Crystal	Space group	System	Theory	Remark	Result	measured
Cs8KYZr3Sb8	C2	-	DFT (r2SCAN)	-	E_form -0.74 eV/atom	-
Sc3LiO3N	Pm-3m, cubic	-	DFT-PBEsol	-	magnetization M 0.00 μB/atom	-
(0 0 1) Ta2BiLaCa4O12 surface	P2_1, monoclinic	-	DFT (r2SCAN)	-	ionization potential (IP) 4.81 eV	-
AlZn3PS3	Amm2, orthorhombic	-	DFT (r2SCAN)	-	electronic contribution to the dielectric constant from r2SCAN 5.89	-
BeGaBO4	I-4	-	DFT (r2SCAN)	-	modulus of rigidity (G) 96 GPa; E 245 GPa	-
Ba3KO2	Pmmn, orthorhombic	-	DFT (r2SCAN)	-	optical transmission window width above the lowest-energy plasmon 1.23 eV; energy width of the hyperbolic regime 0.00 eV; chroma 58; L* 64; a* (+ red, − green) -3; b* 58	-
GaReSi	P4/nmm, tetragonal	-	hybrid DFT (HSE06)	-	calculated direct band gap 1.29 eV	-
Pd4Mn	I4/m, tetragonal	-	DFT (r2SCAN)	-	largest atom-resolved magnetic moment 4.22 μ_B; magnetization 0.00 T; magnitude of the spin polarization at the Fermi level 0.00 %; FM stabilisation energy against the most favourable competing order -38 meV per magnetic atom	-
β′-MoO3	-	-	r2SCAN+U	-	high-frequency dielectric constant ε∞ 5.43; lowest optical phonon frequency 41 cm^-1; highest zone-centre vibrational frequency including the LO shift 1029 cm^-1; largest principal refractive index 2.60; largest principal Born effective charge of Mo 10.23 e	MoO3 (Pnma): electronic permittivity 5.7
In2ZnCo	P4_2/mnm, tetragonal	-	DFT (r2SCAN)	-	modulus of rigidity (G) 51 GPa; E 129 GPa	-
NaSiAsS	Amm2, orthorhombic	-	r2SCAN+rVV10	-	magnetization M 0.00 μB/atom	-
CrLuO3	Pnma, orthorhombic	temperature: 300	Boltzmann equation in r2SCAN+U	without scattering by spins	r2SCAN+U direction-averaged lattice thermal conductivity κL at room temperature 8.47 W/m·K; lattice thermal conductivity along the least conductive direction at room temperature (BTE, r2SCAN+U) 7.75 W/m·K; ratio of maximum to minimum directional lattice thermal conductivity at room temperature from the Boltzmann transport equation with r2SCAN+U 1.18	-
ScAlO3	P21/c	-	DFT (r2SCAN)	-	volume per atom 11.6 A^3/atom	ScAlO3 (Pnma): volume 9.30 Å³/atom (293 K, diffraction)
BeNb2O4	P63/mmc	-	DFT (r2SCAN)	-	volume per atom 10.4 A^3/atom	-
SnAuNi4Y5Sb4	I-4, tetragonal	-	hybrid DFT (HSE06)	-	calculated bandgap energy 0.30 eV	-
ZrF2	P-1, triclinic	-	DFT (r2SCAN)	-	volume per atom 13.8 A^3/atom	-